First-principles data

Crystal	Space group	Case	Theory	Remark	Result	observed
orthorhombic calcium cadmium zinc sulfide (CaCdZn2S4)	Amm2	+0.75% uniaxial strain along [100]	r²SCAN	-	calculated minimum direct energy gap 2.188 eV	-
ScIrFeGa	F-43m	-	MACE-MPA-0 (machine-learned potential)	-	E_f -0.48 eV/atom	-
trigonal ZrTi2S3Se3	P3m1	-	HSE06+D3(BJ)	-	calculated band gap E_g 0.38 eV	-
tetragonal scandium indium aluminum nitride (ScInAl2N4)	P-4m2	at 15 GPa	HSE	-	calculated minimum direct energy gap 3.612 eV	-
tetragonal Mg-Ni-Ga compound MgNi2Ga	P4/mmm	-	PET-OMat-S (machine-learned potential)	-	bulk modulus 123 GPa	-
orthorhombic mercury tin bismuth phosphide (HgSnBiP)	I2_12_12_1	-	r²SCAN	-	lowest Γ-point phonon frequency excluding acoustic modes (imaginary reported as negative) 12.06 cm⁻¹	-
K2IBr3	C2/m	-	HSE	-	calculated band gap E_g 3.01 eV	-
cubic magnesium carbide (Mg2C)	Fm-3m	+1.5% biaxial strain in the (110) plane	GGA-PBEsol	doubtful	mean clamped-ion dielectric constant 9.048; polarization-averaged long-wavelength refractive index 3.008	-
trigonal lanthanum aluminum boride (LaAl2B2)	P-3m1	-	vdW-DF-cx	-	near-Fermi-level density of states (DOS, window half-width ≈ 0.2 eV) 0.485 states/eV per atom	-
monoclinic Hf2ZrTe5Se	Cm	-	rVV10	-	mean atomic volume 30.6 Å³ per atom	-
cubic potassium vanadium chloride (KVCl6)	F-43m	-	GGA-PBEsol	-	optical birefringence (extraordinary minus ordinary) 0.000	-
rhombohedral strontium cadmium oxide (SrCdO2)	R-3m	-	r²SCAN	-	mean atomic volume 15.0 Å³ per atom	-
hexagonal V-Cu-Ni compound VCuNi	P-6m2	on the lattice of VPtNi	r²SCAN+rVV10	-	near-Fermi-level density of states (DOS, window half-width ≈ 0.2 eV) 0.853 states/eV per atom; mean carrier speed at the Fermi energy 2.966 10⁵ m/s; spin polarisation near the Fermi level 14.85 %	-
tetragonal MgGeN2	I-42d	-3.6% biaxial strain in the (110) plane	HSE06+BSE	-	n(589 nm) with excitonic effects 2.307	-
Se2Br	C2/m	-	rVV10	without LO-TO splitting	highest Γ-point phonon frequency 236 cm⁻¹	-
trigonal indium gallium aluminum antimonide (InGa4AlSb6)	P3m1	-4.5% uniaxial strain along [11-20], other dimensions held	r²SCAN	-	E(ε) − E(0) 20.25 meV atom⁻¹; σ (uniaxial, tension positive) -5.014 GPa	-
tetragonal Ta2GeSi3	P4mm	-	r²SCAN	-	calculated density 9.636 g/cc; mean nearest-neighbour distance 2.691 Å; lattice parameter a 3.296 Å; c lattice constant 8.230 Å; Ta-site bond length averaged over the 12 nearest neighbours 2.810 Å	-
orthorhombic Mn-Rh compound MnRh	Pmma	-	optB88-vdW	-	near-Fermi-level density of states (DOS, window half-width ≈ 0.4 eV) 1.043 states/eV per atom; largest atomic spin magnetic moment 2.360 Bohr magnetons	MnRh (tetragonal CuAu (L1_0) type, P4/mmm): ordered moment 2.3 μB (for Mn, 77 K, neutron diffraction)
tetragonal cesium calcium phosphide (CsCaP)	P4/nmm	+1% biaxial strain in the (001) plane, other dimensions held	r²SCAN	without LO-TO splitting	highest Γ-point phonon frequency 237 cm⁻¹	-
tetragonal lithium gallium sulfide (LiGaS2)	I-42d	-	WC	-	E_f -1.03 eV/atom	-
tetragonal Ta-V-Pd compound TaV3Pd4	I4mm	-	RPA@r²SCAN	-	E_f -0.29 eV/atom	-
tetragonal Ag2Bi2O2SSe	P4mm	-	rev-vdW-DF2	-	harmonic average of the effective mass of holes over crystal directions 0.427 m_0	-
tetragonal Ir-Ni-Cu-Al compound IrNiCuAl3	P4mm	-	SevenNet-l3i5 (machine-learned potential)	-	maximum zone-centre phonon frequency ω_max of the modelled cell 371.9 cm⁻¹	-
epsilon-InSe	P-6m2	-2% uniaxial strain along [0001]	PET-MAD-S 1.6+D3(BJ) (machine-learned potential)	-	E(ε) − E(0) 1.352 meV atom⁻¹; σ (uniaxial, tension positive) -0.769 GPa	-
Ti2AlSi	P4/mmm	-	HSE12	-	Debye temperature (elastic) 642.2 K	-
trigonal cesium indium tungsten oxide (CsInW2O8)	P-3m1	-1% biaxial strain in the (10-10) plane	r²SCAN	without LO-TO splitting	highest Γ-point phonon frequency 1021 cm⁻¹	-
tetragonal gadolinium zirconium oxide (Gd3ZrO)	P-4m2	-4.5% uniaxial strain along [001]	GGA-PBEsol	-	magnetization M 0.00 μB/atom	-
orthorhombic vanadium boride (V2B3)	Cmcm	-	r²SCAN	-	lattice parameter a 3.022 Å; b-axis length 18.34 Å; c lattice constant 2.970 Å; calculated density 5.421 g/cc; mean nearest-neighbour distance 1.938 Å; min. B–1NN distance 1.719 Å	a = 3.06, b = 18.429, c = 2.984 Å (diffraction, on the paper's own axes)
HgP2	Pna21	-0.75% uniaxial strain along [001]	r²SCAN	-	E(ε) − E(0) 0.270 meV atom⁻¹; σ (uniaxial, tension positive) -0.495 GPa	-
tetragonal Y-Cu-Al compound YCuAl5	P4/mmm	-	vdW-DF-cx	-	near-Fermi-level density of states (DOS, window half-width ≈ 0.2 eV) 0.344 states/eV per atom	-
NaLa2RuO6	C2/m	-	r²SCAN	not the ground state; doubtful	electron effective mass 1.54 m_0	-
RbNa2H3	Immm	-	LMBJ	doubtful	harmonic average of the effective mass of holes over crystal directions 3.175 m_0	-